Simulation summary

At the r²SCAN+rVV10 level, the mercury cadmium telluride HgCd2Te3 in Cc, #9 shows an atomic volume of 34.6 Å3/atom.

At the r²SCAN+U level, Na12Co4(CO3)4(PO4)3(SO4) in Cm shows an atomic volume of 11.7 Å3/atom.

According to DFT (r2SCAN), Ti2FeRu4RhB2 in P2/m has an atomic volume of 12.4 Å3/atom.

At the vdW-DF3-opt2 level, galena (PbS) shows an atomic volume of 26.4 Å3/atom. In the lab, it shows a volume of 26.15 Å³/atom (diffraction).